Computed values

At the r²SCAN level, ZnPt4Ca2Ge3 (P-4m2, no. 115) shows a N(EF) of 0.50 per eV per atom.

At the r²SCAN level, Y4Ir7Sn6 (Im-3m) shows a density of states at the Fermi level with spin-orbit coupling of 0.35 per eV per atom.

At the HSE06 level, Ti2ON (P4/mmm, no. 123) shows a theoretical energy gap of 0.0 eV.

According to r²SCAN, Ga2In2Au5 (C2/m, no. 12) has a volume of 21 Å^3/atom.

According to r²SCAN, CaLa2Pd (Cmcm) has a formation energy of -0.4 eV atom⁻¹.

According to r²SCAN+U, Rb8Fe2O7 (P21/c) has a volume of 22 Å^3/atom.

At the r²SCAN level, ordered TaGa1.5Al1.5 (P-4m2, no. 115) shows a 5d orbital population per Ta atom (occupied states) of 4.4, an occupied Ta 5d band center relative to the Fermi level of -2.68 eV, a 4s orbital population per Ga atom (occupied states) of 1.0, an occupied Ga 4s band center relative to the Fermi level of -7.18 eV, a 4p orbital population per Ga atom (occupied states) of 2.1 and an occupied Ga 4p band center relative to the Fermi level of -4.52 eV.

According to r²SCAN, Zn9AgRh2 (P4/mmm, no. 123) has a N(EF) of 0.29 per eV per atom.

At the HSE06 level, MnBi2Se4 (C2/m, no. 12) shows a theoretical energy gap of 1.3 eV.

According to r²SCAN, BeRu2Ta (Fm-3m, no. 225) has a L* of 76, a CIE a* of -3, a b* coordinate in CIELAB colour space of 3 and a CIELAB chroma C* of 4.

According to HSE06, C8H20BNaO4 (P21212, no. 18) has a theoretical minimum direct energy gap of 6.42 eV and a theoretical band-gap energy (incl. SOC) of 6.39 eV.

According to r²SCAN, SnCrNaS4 (Pm, no. 6) has an energy above hull (E_hull) of 7 meV/atom, a cohesive energy of the solid of 3.76 eV atom⁻¹, a mass density of 3.45 g/cm³ and a heat of formation with spin-orbit effects included of -0.950 eV atom⁻¹.

At the r²SCAN level, In5Mg2 (C2/c, no. 15) shows a 5s orbital population per In atom (occupied states) of 1.4, an occupied In 5s band center relative to the Fermi level of -4.89 eV, a 5p orbital population per In atom (occupied states) of 2.1 and an occupied In 5p band center relative to the Fermi level of -3.38 eV.

According to r²SCAN, Na2LiAuSe2 (Ibam) has an energy above hull (E_hull) of 24 meV/atom, a cohesive energy of the solid of 3.07 eV atom⁻¹, a mass density of 4.80 g/cm³ and a heat of formation with spin-orbit effects included of -1.026 eV atom⁻¹.

According to r²SCAN, ZnCuLa (Pmma, no. 51) has a N(EF) of 0.74 per eV per atom.

According to r²SCAN, CaUO4 (R-3m) has a density of states effective mass for electrons of 14 mₑ, a NC (300 K) of 1.3e+21 per cm³, a ΔE to next CB of 0.09 eV, an effective mass of holes of 2.2 mₑ, a m*_DOS,h of 7.7 mₑ and a VB effective density of states at room temperature of 5.3e+20 per cm³.

At the r²SCAN level, Cu5Sc4Ca (P4/mmm, no. 123) shows a minimum Sc–Cu interatomic distance of 2.72 Å and a minimum Ca–Cu interatomic distance of 3.10 Å.

At the r²SCAN level, Mg2Rh5ZnAs2 (P4/mbm) shows an intensity reflection coefficient at 450 nm of 46 %, an intensity reflection coefficient at 550 nm of 54 %, an intensity reflection coefficient at 633 nm of 57 % and an intensity reflection coefficient at 650 nm of 57 %.

According to r²SCAN, Fe31Si12 (P321, no. 150) has a Bader partial charge averaged over Fe sites of 0.11 e and a Bader partial charge averaged over Si sites of -0.29 e.

At the r²SCAN level, ZrLaAsO (P4/nmm, no. 129) shows an elastic stiffness C11 of 136 GPa, an elastic stiffness C12 of 68.2 GPa, an elastic stiffness C13 of 51.8 GPa, an elastic stiffness C33 of 108 GPa, an elastic stiffness C44 of 32.7 GPa and an elastic stiffness C66 of 52.2 GPa.

At the r²SCAN level, K2Ti4O9 (C2/m) shows a r2SCAN band gap without spin-orbit coupling of 3.57 eV. Measurements on K2Ti4O9 (C2/m) find a band gap of 3.54 eV (optical absorption edge).

According to r²SCAN+rVV10 shifted to the HSE06 gap, InTl2NaCl6 (I4/m, no. 87) has a n⊥c (λ = 589 nm) of 1.92 and a RI at 589 nm (along c) of 1.95.

According to r²SCAN, Mg3Au4Ga2 (C2/m) has an average Bader volume of Mg of 6.1 Å^3, an average Bader volume of Au of 27.4 Å^3 and an average Bader volume of Ga of 16.6 Å^3.

According to r²SCAN, ZnNi2Sr (R-3m, no. 166) has a plasma energy ħω_p of 4.70 eV, a square root of the mean-square Fermi velocity of 5.69 ×10⁵ m/s, a λ × ρ0 of 13.2 ×10⁻¹⁶ Ω m², a minimum plasma frequency of 2.79 eV, a maximum Drude plasma frequency of 5.40 eV and a ρλ along the most favorable axis of 10.3 ×10⁻¹⁶ Ω m².

At the r²SCAN level, Ag5CuLa6 (Cmmm, no. 65) shows a Bader partial charge averaged over La sites of 1.30 e, a Bader partial charge averaged over Cu sites of -1.30 e and a Bader partial charge averaged over Ag sites of -1.30 e.

According to r²SCAN, Pt2DySi2 (I4/mmm, no. 139) has an average Bader volume of Dy of 15.9 Å^3, an average Bader volume of Pt of 21.4 Å^3 and an average Bader volume of Si of 13.2 Å^3.

At the r²SCAN level, Zn6RuCa2 (P-3m1, no. 164) shows a mean interband ε″ (800–2500 nm) of 48.

According to r²SCAN, GaMgY2 (P4/mmm, no. 123) has a main component Vzz of the EFG tensor at Y of 0.17 ×10²¹ V/m², an asymmetry parameter of the electric field gradient at Y of 0.00, a main component Vzz of the EFG tensor at Mg of 0.97 ×10²¹ V/m², an asymmetry parameter of the electric field gradient at Mg of 0.00, a magnitude of CQ(Mg) of 4.64 MHz and a highest ν_NQR(Mg) of 1.39 MHz.

At the r²SCAN level, Al2Cu (I41/amd, no. 141) shows an interband part of Im ε(ω) at a photon energy of 3 eV of 13 and an interband part of Im ε(ω) at a photon energy of 5 eV of 4.9.

According to r²SCAN, La8Ge5Sb (I-4, no. 82) has a modulus of rigidity of 28.8 GPa, a Young modulus of 73.1 GPa, a Poisson's ratio (μ) of 0.27, a mass density of 6.28 g/cm³, a bulk modulus under hydrostatic loading of 52.5 GPa and a universal anisotropy index A^U of 0.14.

According to r²SCAN+rVV10, UPb3Tl2S6 (C2/m, no. 12) has a size of the spin moment per uranium atom with spin-orbit interaction included of 1.79 μB.

At the HSE06 level, Bi2SnBa (Cmcm, no. 63) shows a theoretical energy gap of 0.0 eV.